Simulation summary

| compound | symmetry | system | measured | functional | remark | result |
|---|---|---|---|---|---|---|
| zircon-type YAsO4 | I4_1/amd, #141 | - | - | r2SCAN meta-GGA | - | enthalpy of formation -2.62 eV per atom |
| BaLa2ZnO5 | I4/mcm | - | - | r²SCAN, Reuss's bound at 300 K | - | Reuss bulk modulus KR at room temperature (r2SCAN) 111.8 GPa |
| ScZrN | P-6m2, #187 | - | - | r²SCAN+rVV10 | - | enthalpy of formation -1.43 eV per atom |
| Tl2SrSb4Si4O20 | Pc | (010) surface, another cut | - | r²SCAN+rVV10 | may be polar | surface energy σ 1.28 J m⁻² |
| MgZn2Se2S | P3m1 | (01-14) surface | - | r2SCAN meta-GGA | - | surface energy σ 0.50 J m⁻² |
| MgGa2Te2 | I4_1/amd, #141 | - | - | r²SCAN+rVV10 | - | magnetization M 0.00 Bohr magnetons per atom |
| ordered In0.5Al0.5Te | I4/mcm, #140 | (310) surface | - | r²SCAN+rVV10 | - | surface energy σ 0.34 J m⁻² |
| Sn3SbTe2 | Immm, #71 | - | - | r²SCAN+rVV10 | - | bulk modulus K 50 GPa |
| orthorhombic LaMnO3 | - | - | formation enthalpy -1425 kJ/mol (298.15 K, experimental standard enthalpy) | HSE06 hybrid DFT | - | enthalpy of formation -2.81 eV per atom |
| Cs4Pb3Sn | P-43n, #218 | - | - | r2SCAN meta-GGA | - | magnetization M 0.00 Bohr magnetons per atom |
| CaNiO2 | R-3m, #166 | - | - | r2SCAN meta-GGA | - | magnetization M 0.00 Bohr magnetons per atom |
| Sc2ZrN2 | Immm, #71 | - | - | r2SCAN meta-GGA | - | V/N 14.2 Å³ per atom |
| ZrSnSi2Se6 | P-31c, #163 | start: r²SCAN, carriers: holes | - | G₀W₀@r²SCAN, with spin-orbit coupling where it matters, averaged at 300 K, over all directions | - | average hole effective mass (G0W0) 0.98 m_0 |
| AsTe2 | P2_1/c, #14 | temperature: 300 | - | r²SCAN+rVV10 | - | lattice contribution to the c-axis thermal conductivity at room temperature from Boltzmann transport theory at the r2SCAN level 0.77 W/(m·K) |
| NaBi3S5 | C2/m, #12 | - | - | r²SCAN, of the electrons alone, at long wavelengths | - | refractive index anisotropy (Δn) 0.557; optical refractive index 3.259 |
| Ti2Mo9Tc | P-3m1, #164 | spin-orbit: if heavy | - | r2SCAN meta-GGA | - | r2SCAN electron-phonon resistivity at room temperature in the lowest-resistivity direction, including any SOC correction 6.90 uOhm cm; r2SCAN electrical resistivity anisotropy ratio (max/min, including any SOC correction) 1.18; ρph(77 K) from Ziman's resistivity formula 0.75 uOhm cm; temperature coefficient of the phonon-limited resistivity at room temperature (r2SCAN, with any spin-orbit correction) 0.385 % per K; Drude momentum relaxation time of electrons at room temperature in r2SCAN, with any spin-orbit coupling correction included 17.3 fs; bare plasma frequency from the r2SCAN functional, after any correction for spin-orbit effects 6.25 eV |
| KCuS2 | C2/c, #15 | - | - | r2SCAN meta-GGA | - | V/N 27.1 Å³ per atom |
| TiNbVO6 | C2/m, #12 | - | - | r2SCAN meta-GGA | - | V/N 12.4 Å³ per atom |
| Ga2OF4 | P2_1/c, #14 | (100) surface | - | r2SCAN meta-GGA | - | surface energy σ 0.59 J m⁻² |
| ZrSi | F-43m | - | ZrSi (phase not stated): density 5.654 g/cm³ (X-ray) | r²SCAN+rVV10 | - | crystal density 3.53 g/cc; energy relative to competing phases 1380 meV atom⁻¹; E_coh per atom 5.01 eV per atom |
| ErSCl | Pmmn, #59 | - | - | r²SCAN+rVV10 | - | largest principal value of the lattice thermal conductivity tensor at room temperature from r²SCAN with van der Waals interactions 8.6 W/(m·K) |
| Ca3Sb2 | Pnma, #62 | temperature: 300 | - | derived from AMSET without the carriers' screening of phonons (r²SCAN's bands fitted to HSE06's, with spin-orbit coupling), and from the phonons' Boltzmann equation (r²SCAN) | - | peak p-type ZT at 900 K with the lattice thermal conductivity scaled from 300 K 0.34 |
| BiIn2Te4 | I4/m | - | - | r²SCAN+rVV10 | - | enthalpy of formation -0.30 eV per atom |
| YMnFeO5 | Pbam, #55 | - | - | Boltzmann equation in r²SCAN+U | without scattering by spins | lattice thermal conductivity anisotropy κ_max/κ_min at room temperature (r2SCAN+U, BTE) 1.75; lattice thermal conductivity along the least conductive direction at room temperature (BTE, r2SCAN+U) 7.10 W/(m·K); average lattice thermal conductivity at room temperature (r2SCAN+U) 9.92 W/(m·K) |
| BaSnGeSbAs | P4_2, #77 | temperature: 300, bands: hse06, carriers: electrons, doping: 19 | - | AMSET without the carriers' screening of phonons (r²SCAN's bands fitted to HSE06's, with spin-orbit coupling) | - | AMSET thermopower at n = 10¹⁹ cm⁻³ and T = 300 K -269 μV/K; AMSET-calculated power factor (PF) at room temperature, maximised over electron concentration 16.8 μW/(cm K²); n-type PF_max at room temperature (AMSET, best axis) 23.3 μW/(cm K²); ratio of the maximum n-type power factor along the best axis to the worst-axis power factor at the same carrier concentration (AMSET, 300 K) 6.7; ZT at optimal n-type doping (T = 300 K, assumed κL) 0.36 |
| MoTe2 | P6_3/mmc, #194 | - | - | AMSET without the carriers' screening of phonons (r²SCAN's bands fitted to HSE06's, with spin-orbit coupling) | - | AMSET-calculated hole mobility μh at 600 K 25 cm²/(V s); (S²σ)_max for hole doping (AMSET, T = 600 K) 120.1 μW/(cm K²); p-type Seebeck coefficient S (10¹⁹ cm⁻³, 600 K, AMSET) 582 μV/K; peak p-type ZT at 600 K with an assumed lattice thermal conductivity 2.17; second-best-axis μp at 600 K computed with AMSET 32 cm²/(V s); polar optical phonon scattering rate of holes in the pure crystal at 600 K 26.3 per ps |
| BaMg6Si2As2 | R-3m, #166 | - | - | r2SCAN meta-GGA | - | V/N 23.8 Å³ per atom |
| SrAlH5 | P2_12_12_1, #19 | - | - | r²SCAN+rVV10 | - | shear modulus G 33 GPa; Young's modulus of elasticity 79 GPa |
| CuInTe2 | I-42d, #122 | temperature: 300 | thermal conductivity 4.8 W/(m K) (300 K, less the electrons' part) | Boltzmann equation in PET-MAD, on a structure that the potential relaxed and DFT didn't | - | mean phonon thermal conductivity κph at room temperature from the Peierls-Boltzmann equation with a learned interatomic potential 8.52 W/(m·K); phonon thermal conductivity in the direction of highest conductivity at room temperature from Boltzmann transport calculations with an ML potential 8.66 W/(m·K); phonon thermal conductivity κph in the direction where it is lowest, from the Boltzmann equation with an ML potential at room temperature 8.26 W/(m·K); max-to-min anisotropy ratio of the phonon thermal conductivity at room temperature from BTE calculations with a machine-learned force field 1.05; average lattice thermal conductivity without isotope scattering at room temperature from the Boltzmann transport equation with a machine-learned interatomic potential 8.64 W/(m·K); average phonon linewidth as a percentage of frequency at room temperature from a BTE calculation with a machine learning potential (MLP) 1.37 % |
| Na2CuAs | Cmcm | carriers: holes, per-atom: 0.1 | - | r2SCAN meta-GGA | - | SC transition temperature (r2SCAN, hole-doped, 0.1 h⁺/atom) 0.0 K; r2SCAN-based critical temperature for superconductivity in anisotropic theory under p-type doping of 0.1 holes per atom 0.0 K; r2SCAN electron-phonon coupling constant λ at a doping of 0.1 holes per atom 0.26; Allen–Dynes log-average phonon frequency (0.1 holes/atom, r2SCAN) 10.5 meV |
| YNiAl2 | Cmcm | (170) surface, no spin | - | r2SCAN meta-GGA | - | work function Φ 3.18 eV |
| CoRuP2 | Pmn2_1, #31 | - | - | r2SCAN meta-GGA | - | V/N 12.5 Å³ per atom |